Computed values

| Crystal | Space group | Case | Functional | Remark | Result | observed |
|---|---|---|---|---|---|---|
| PdFe intermetallic | Pm-3m, no. 221 | - | DFT-LDA | - | mass per unit volume 10.33 g/cc; mean nearest-neighbour distance 2.568 Å; unit-cell parameter a 2.966 Å; average Pd-site bond length (8 nearest neighbors) 2.568 Å | - |
| Cs2RbI3 (cesium rubidium iodide) | I4/mmm, no. 139 | +1.5% uniaxial strain along [001] | DFT (PBE) | - | atomic volume 59.8 Å³ per atom | - |
| ordered Zr0.5Ti0.5Ge | Cmmm, no. 65 | - | DFT (PBE) | - | ΔE_f -0.52 eV per atom | - |
| HfPtS4 (hafnium platinum sulfide) | P2/m, no. 10 | +2% uniaxial strain along [100], other dimensions held | PBE+D3(BJ) | - | energy difference ΔE with respect to the unstrained lattice 0.787 meV atom⁻¹; σ_uniaxial (tensile > 0) 0.730 GPa | - |
| C40 vanadium disilicide | P6422, no. 181 | - | PW91 | - | electronic density of states near the Fermi level (within about 0.2 eV) 0.586 states/eV per atom | - |
| AgAl | Fd-3m | - | DFT-LDA | - | atomic volume 16.3 Å³ per atom | AgAl (R-3m): volume 17.18 Å³/atom (diffraction) |
| Ge3Si2 | R3m | - | SCAN | doubtful: it includes the strain energy of another functional's geometry | ΔE_f 0.03 eV per atom | - |
| Hf2SSe3 | P3m1 | +2% biaxial strain in the (0001) plane | rev-vdW-DF2 | - | atomic volume 25.1 Å³ per atom | - |